When CaAgYZn in P4mm is calculated with SOGGA, the mean carrier speed at the Fermi energy is 3.901 10⁵ m/s.

When Cu$_2$CdSiO$_4$ in C2/m is calculated with vdW-DF, the atomic volume is 12.5 Å³ per atom.

We ran hybrid DFT (HSE06) on Mg$_3$SSe$_2$ in Immm and found that its theoretical band gap E$_g$ is 2.89 eV.

When NbTaAl$_6$ in C2/m is calculated with PET-OMAD-S (machine-learned potential), the B$_0$ is 119 GPa.

We ran DFT (PBEsol) on chalcopyrite copper aluminum selenide ([110] axis strained uniaxially by +1.5%) and found that its atomic volume is 21.4 Å³ per atom. As measured, unstrained CuAlSe2 (I-42d) has a volume of 21.54 Å³/atom (diffraction).

When MgSnSe$_2$ in R$\bar{3}$m is calculated with DFT (r2SCAN), the atomic volume is 24.1 Å³ per atom.

When h-BN in P63/mmc (+1% uniaxial strain along [11-20]) is calculated with DFT (LDA), the theoretical lowest direct bandgap is 4.391 eV. As measured, BN (hexagonal (h-BN), P63/mmc) has a smallest direct gap of 6.45 eV (film, doped, 300 K, photocurrent excitation spectroscopy).

We ran SOGGA11 on MgLa$_2$SiO$_6$ in R$\bar{3}$ (remark: doubtful: it includes the strain energy of another functional's geometry) and found that its formation energy is -2.72 eV per atom.